Relaxed structures from a DFT study of BAs (F-43m) with O on 6.25% of the As sites (2.3×10²¹ cm⁻³); periodic array of neutral dopants, at the undoped r2SCAN lattice

They can include metastable forms, forms that only their symmetry keeps from distorting, and reference structures, such as a clean host or a free molecule. Many lattices were held, and may come from another functional.

A doped cell (B16As15O, net moment 1 μB), relaxed in r2SCAN on the undoped crystal's lattice:
{"group": "Fmm2", "cell": {"a": 13.532, "b": 13.532, "c": 9.569}, "sites": [["As", "4a", 0, 0, 0.7499], ["As", "8b", 0.25, 0.25, 0.2517], ["As", "8c", 0, 0.2472, 0.2478], ["As", "8d", 0.2386, 0, 0.2499], ["As", "16e", 0.1237, 0.1252, 0.9971], ["As", "16e", 0.1264, 0.1247, 0.503], ["B", "8c", 0, 0.1273, 0.8716], ["B", "8c", 0, 0.1397, 0.3947], ["B", "8d", 0.0987, 0, 0.1207], ["B", "8d", 0.1295, 0, 0.6276], ["B", "16e", 0.1258, 0.248, 0.1258], ["B", "16e", 0.2493, 0.1241, 0.3755], ["O", "4a", 0, 0, 0.1784]]}

A doped cell (B16As15O, net moment 1 μB), relaxed in r2SCAN on the undoped crystal's lattice:
{"group": "R3m", "cell": {"a": 13.532, "c": 8.287}, "sites": [["As", "9b", 0.001, 0.5005, 0.2512], ["As", "9b", 0.0821, 0.1642, 0.9149], ["As", "9b", 0.1676, 0.0838, 0.5842], ["As", "18c", 0.0909, 0.4224, 0.9161], ["B", "3a", 0, 0, 0.5287], ["B", "9b", 0.0014, 0.5007, 0.5021], ["B", "9b", 0.0703, 0.1406, 0.1632], ["B", "9b", 0.1683, 0.0842, 0.8327], ["B", "18c", 0.0846, 0.4145, 0.1658], ["O", "3a", 0, 0, 0.1889]]}
